crystal, symmetry, case, theory, result, lab value
ZrCo2Si2, I4/mmm, elements: metals, DFT (r2SCAN), E_form of the lowest-energy stoichiometric antisite pair 2.77 eV, -
BaPdCl4 (110) surface, Cmc21, -, DFT (r2SCAN), surface formation energy 0.1 J/m^2, -
Mg26AlSbSe26 (110) surface, F-43m, -, DFT (r2SCAN), E_vac − E_VBM 5.0 eV, -
CdB14As4P12, P-42m, -, "PBEsol, with faces that a learned potential relaxed and DFT didn't", "E_f (5 nm NP, from slabs relaxed by MLIP, not DFT) -0.155 eV per atom", -
La5Si3, I4/mcm, -, DFT (r2SCAN), formation energy -0.7 eV per atom, -
Li2HoYTe4, P-3m1, -, r2SCAN+rVV10, crystal density 5.76 g/cm3; E_hull (compound itself excluded from the hull) -1 meV per atom, -
BaSr7Si4Se6, P21/m, -, hybrid DFT (HSE06), calculated energy gap 1.7 eV, -
hollandite TiO2, I4/m, -, hybrid DFT (HSE06), calculated direct gap E_g^dir 4.25 eV, "TiO2 (anatase, I41/amd): smallest direct gap 3.98 eV (experiment quoted from earlier work)"
As4O6, P63/mmc, -, hybrid DFT (HSE06), calculated energy gap 5.1 eV, "As4O6 (monoclinic, P21/c): band gap 4.0 eV"
perovskite YScO3 (021) surface, -, -, DFT (r2SCAN), surface formation energy 1.6 J/m^2, -
Ag, -, -, DFT (r2SCAN), surface energy weighted by Wulff facet area fractions 0.97 J/m^2; percentage area of the main crystallographic form in the equilibrium habit 55 %; Wulff shape flatness 1; Wulff shape elongation 1; particle sphericity from the Wulff construction 0.95; formation energy of a 5 nm nanoparticle 0.134 eV per atom, mean surface energy 1.14 J/m² (crystal-vapour)
9R-SiC, R3m, -, hybrid DFT (HSE06), calculated direct gap E_g^dir 4.44 eV, "SiC (cubic, F-43m): smallest direct gap 6.0 eV (300 K)"